DFT results

Q: What does DFT-PBEsol give for orthorhombic Ag2SiSeTe2 (Cmc21, No. 36) (ε_biax = -0.8% in the (100) plane)?
A: The hole mass (harmonic mean over directions) is 0.491 m_e, the energy relative to the unstrained cell is 0.770 meV/atom and the mean in-plane stress, positive in tension is -0.544 GPa.

Q: What does HSE06+D3(BJ) give for triclinic C10H12N2O8S2 (P-1, No. 2) (under 1.5 GPa) (remark: doubtful: the cell isn't fully relaxed)?
A: The volume is 9.5 Å³ per atom.
When C10H12N2O8S2 (P-1) at ambient pressure is measured, the volume is 10.53 Å³/atom (diffraction).

Q: What does DFT (r2SCAN) give for BaSr3Pt4Te4 (C2/m)?
A: The shortest distance from Ba to its first shell of neighbours is 3.495 Å and the longest distance from Ba to its first shell of neighbours is 3.517 Å.

Q: What does PET-OMat-S (machine-learned potential) give for ZrFeCo4 (F-43m)?
A: The volume is 12.9 Å³ per atom.